Benchmark for ψ-Au3In2

### Lattice constant c
| source | value | notes |
|---|---|---|
| GGA-PBEsol | 5.662 Å | calculated |
| r²SCAN | 5.738 Å | calculated |
| GGA-PBE | 5.761 Å | calculated |
| expt. | 5.659 Å | X-ray diffraction |

### Lattice constant a
| source | value | notes |
|---|---|---|
| GGA-PBE | 4.694 Å | calculated |
| r²SCAN | 4.625 Å | calculated |
| GGA-PBEsol | 4.591 Å | calculated |
| expt. | 4.537 Å | X-ray diffraction |